Calculated properties

We ran DFT (LDA) on CaYNi2 intermetallic (P4/mmm, #123) (remark: doubtful: it includes the strain energy of another functional's geometry) and found that its formation energy from the elements is -0.21 eV/atom.

When ZnSnSbP (Cc, #9) is calculated with LAK (remark: doubtful: it includes the strain energy of another functional's geometry), the formation energy from the elements is -0.18 eV/atom.

We ran optB88-vdW on ordered Lu3Al0.5Ga0.5N (Fm-3m, #225) and found that its N(E) within ~0.2 eV of E_F is 0.377 states/eV per atom.

When CdF2 (Fm-3m) is measured, the formation enthalpy is -700.4 kJ/mol (298 K, fluorine bomb calorimetry). We ran RPA@r2SCAN on cubic CdF2 (remark: doubtful: it includes the strain energy of another functional's geometry) and found that its formation energy from the elements is -2.37 eV/atom.

When As2OSeS (P1, #1) is calculated with DFT (r2SCAN) (remark: doubtful: the cells may differ in a second way, such as a distortion that only some of them made, so their differences needn't come from the stated change), the theoretical bandgap is 1.82 eV.

We ran vdW-DF-cx on ordered GeS0.2Se0.6Te0.2 (I4mm, #107) and found that its formation energy from the elements is -0.30 eV/atom.

We ran PBE0-1/3 on GeClBr (Pnma, #62) and found that its theoretical minimum vertical band gap is 4.874 eV.

We ran AM05 on barium yttrium fluoride (BaYF5) (P4/mmm, #123) (-1.5% biaxial strain in the (001) plane) and found that its theoretical minimum vertical band gap is 6.585 eV.

We ran DFT (PBEsol) on Hg3Zn3Se5Te (P3m1, #156) and found that its theoretical bandgap is 0.00 eV.

When titanium rhenium boride (Ti2ReB2) (P4/mbm, #127) is calculated with rev-vdW-DF2, the formation energy from the elements is -0.85 eV/atom.

When orthorhombic BaSi2 (Pnma, #62) (+0.5% uniaxial strain along [001]) is calculated with DFT (r2SCAN), the lowest optical phonon frequency at Γ (imaginary shown as negative) is 54.26 cm^-1.

When Sr2Zn intermetallic (I4/mcm, #140) is calculated with DFT (r2SCAN), the resistivity ρ at 300 K is 48.2 μΩ·cm.

We ran r2SCAN+D3(BJ) on BaLa2Hg3 intermetallic (P4/mmm, #123) (on the lattice of CaLa2Hg3) and found that its N(E) within ~0.2 eV of E_F is 0.919 states/eV per atom.

When GaB2N2P (I-4m2, #119) is calculated with PET-OMat-S (machine-learned potential), the elastic stiffness c44 is 173.2 GPa, the Poisson's ratio (Voigt–Reuss–Hill average) is 0.188, the empirically estimated Vickers hardness is 22.88 GPa, the isotropic aggregate V_P is 9.607 km s⁻¹, the polycrystalline transverse sound velocity is 5.957 km s⁻¹ and the Debye temperature derived from elastic moduli is 915.5 K.

We ran DFT (LDA) on Pt9CdIn2 intermetallic (P-3m1, #164) and found that its N(E) within ~0.4 eV of E_F is 0.757 states/eV per atom.

We ran DD-r2SCANH on ordered AlP0.8As0.2 (Imm2, #44) and found that its theoretical minimum vertical band gap is 2.340 eV.

When CsKPdI3Cl (Pm, #6) is calculated with SevenNet-l3i5 (machine-learned potential), the VRH shear modulus G is 3.76 GPa, the Young's modulus E in the Hill approximation is 9.58 GPa, the maximum zone-centre vibrational frequency of the computational cell is 245.1 cm^-1, the enthalpy of mixing ΔH_mix from the Pmmm end members CsKPdCl4 and CsKPdI4 is -2.309 meV atom⁻¹, the Poisson's ratio (Voigt–Reuss–Hill average) is 0.275 and the isotropic aggregate V_P is 1.822 km s⁻¹.

When ordered SnS0.125Se0.75Te0.125 (Cmmm, #65) is calculated with DFT (PBEsol), the VRH shear modulus G is 29.75 GPa, the Young's modulus E in the Hill approximation is 75.58 GPa, the Poisson's ratio (Voigt–Reuss–Hill average) is 0.270, the isotropic aggregate V_P is 3.905 km s⁻¹, the polycrystalline transverse sound velocity is 2.191 km s⁻¹ and the Debye temperature derived from elastic moduli is 243.4 K.

We ran PET-OMat-S (machine-learned potential) on PbMg4S3Se2 (C2/m) and found that its bulk modulus B is 52 GPa.

When ordered Cd0.5Zn0.5Se (P-4m2, #115) (-1% biaxial strain in the (001) plane) is calculated with Stillinger-Weber (force field), the strain energy E_s is 1.646 meV atom⁻¹ and the average of the two in-plane principal stresses (tension taken as positive) is -1.060 GPa.

We ran rVV10 on Au4H4Se3S (Cm, #8) and found that its effective mass of electrons is 0.33 mₑ.

When K2ZnGeCl6 (R3, #146) is calculated with DFT (PBEsol) (remark: doubtful), the orientationally averaged effective hole mass (harmonic average) is 4.058 mₑ.

When Mg3BN3 (P4/mmm, #123) is calculated with MACE-MPA-0 (machine-learned potential) (remark: without LO-TO splitting), the highest Γ-point phonon frequency is 1762 cm^-1.

As measured, Ga2AlN3 (alloy, P63mc) has a band gap of 4.09 eV (film, photoluminescence peak). When gallium aluminum nitride (Ga2AlN3) (P63mc, #186) is calculated with hybrid DFT (HSE06), the theoretical bandgap is 3.85 eV.